First-principles data

When InAlP2 (Pna21) is calculated with HSEsol, the computed band gap is 2.44 eV. Experimentally, In0.5Al0.5P (zincblende random alloy, F-43m) has a smallest direct gap of 2.6 eV (film, low-temperature optical absorption).
We ran r²SCAN+U on NiO (Fm3̄m) (temperature: 300) and found that its share of the heat-carrying phonons' scattering that is by four-phonon collisions at 300 K by the Boltzmann equation in r2SCAN+U is 9.1 % and its free path beyond which half of the heat is carried at 300 K by the Boltzmann equation in r2SCAN+U is 161.2 nm.
We ran vdW-DF-cx on SbOF (P21/c) and found that its magnetic moment is 0.00 μB/atom.
We ran r²SCAN+rVV10 on the Sc₂SeTe₂(0001) surface (R3̄m) and found that its ionization potential is 5.61 eV.
We ran derived from perturbation theory for the dielectric response (r²SCAN) on Hg₂MoO₄ (P2/c) and found that its birefringence within the layers is 0.644.
When AlB₄Dy (P6/mmm) is calculated with DFT (r2SCAN), the formation energy is -0.34 eV/atom.
We ran r²SCAN+rVV10 on Be₄GeTe₅ (P3m1) (temperature: 300) and found that its lattice thermal conductivity in its best direction at 300 K by the Boltzmann equation in r2SCAN is 16.10 W/(m K), its mean lattice thermal conductivity with one isotope of each element at 300 K by the Boltzmann equation in r2SCAN is 13.87 W/(m K), its share of the heat-carrying phonons' scattering that is by four-phonon collisions at 300 K by the Boltzmann equation in r2SCAN is 12.8 %, its free path beyond which half of the heat is carried at 300 K by the Boltzmann equation in r2SCAN is 49.1 nm, its lattice thermal conductivity along a at 300 K by the Boltzmann equation in r2SCAN is 16.10 W/(m K) and its lattice thermal conductivity along b at 300 K by the Boltzmann equation in r2SCAN is 16.10 W/(m K).
When Ag₆Ge₆P₁₂PbSi₂Sn (Cm) is calculated with DFT (r2SCAN), the formation energy is -0.09 eV/atom.
We ran DFT (r2SCAN) on Ba₂CaO₃ (P3̄m1) and found that its bulk modulus is 84 GPa.
When the Si₄TaW(110) surface (P4/mmm) is calculated with DFT (r2SCAN), the surface energy is 2.40 J/m2.
We ran r²SCAN+D4 on Cl₂Ge₂Se (R3m) and found that its volume is 26.5 Å³/atom.
We ran DFT (r2SCAN) on ordered Mg₀.₂Zn₀.₈S (P3m1) and found that its density is 3.67 g/cm³, its energy above competing phases is 18 meV/atom and its cohesive energy is 3.34 eV/atom.
We ran hybrid DFT (HSE06) on GeS₂ (P4₂/nmc) and found that its computed least direct gap is 2.46 eV and its computed band gap with spin-orbit coupling is 2.27 eV. In the lab, GeS2 (phase not stated) shows a band gap of 3.4 eV.
When the AlBe₂CuTe₄(110) surface (I4̄2m) is calculated with r²SCAN+rVV10, the surface energy is 0.55 J/m2.
When TaNbFeOsSb2 (Pmm2) is calculated with DFT (r2SCAN), the shear modulus is 85 GPa and the Young's modulus is 223 GPa.
When NiO₈Pd₃ (R3̄m) (temperature: 300) is calculated with Boltzmann equation in r²SCAN, the mean lattice thermal conductivity in r2SCAN at 300 K is 78.8 W/(m K), the lattice thermal conductivity in its worst direction at 300 K by the Boltzmann equation in r2SCAN is 76.82 W/(m K), the ratio of the best direction's lattice thermal conductivity to the worst's at 300 K by the Boltzmann equation in r2SCAN is 1.04, the mean width of the phonons, as a share of their frequency, at 300 K by the Boltzmann equation in r2SCAN is 0.20 % and the share of the lattice thermal conductivity that is tunnelling between modes at 300 K by the Boltzmann equation in r2SCAN is 0.00 %.
When B₆Fe₄O₁₃ (I4̄2m) is calculated with r²SCAN+U, with HSE06's ε∞, the highest vibration at Γ, with the longitudinal shift is 1165 cm⁻¹ and the width of negative permittivity between 770 and 1250 cm⁻¹ is 196 cm⁻¹.
We ran hybrid DFT (HSE06) on Cs4CdGa12Sb6P4 (I-43m) and found that its computed band gap is 1.41 eV.
We ran DFT (r2SCAN) on the HfInO₆Ta(100) surface (P4₂nm) and found that its surface energy is 1.31 J/m2.
When ClCs₂ (P4/nmm) is calculated with DFT (r2SCAN), the phonon-limited resistivity at 300 K along the best direction is 13.08 μΩ cm.
We ran HSE06+D3 on O₉Te₄ (R3̄) and found that its formation energy is -0.97 eV/atom.
When As₃Cs₂P₄Tl (Pnma) is calculated with r²SCAN+rVV10, the bulk modulus is 16 GPa.
We ran linear response in r²SCAN on Nb₄O₅Ti (P4/mmm) (spin-orbit: if heavy) and found that its electron-phonon coupling λ is 0.44.
When the Ag₃Eu₆Te₁₄Tl(101̄1) surface (P6₃/mcm) is calculated with r²SCAN+rVV10 (remark: may be polar), the surface energy is 0.49 J/m2.